Simulation summary

r²SCAN+rVV10 run on Li6LaGe2 (R-3m), no spin finished: calculated band gap E_g = 0.00 eV
DD-r²SCANH with spin-orbit coupling run on tin(II) bromide (Pnma, no. 62) finished: calculated band gap E_g = 3.61 eV [measured: band gap = 3.4 eV (powder, 300 K, diffuse reflectance)]
HSE06 run on Li2LaBO4 (I-42m, no. 121) finished: calculated band gap E_g = 6.03 eV
r2SCAN run on KMn2Zn2As3 (Pmmm, no. 47) finished: calculated band gap E_g = 1.11 eV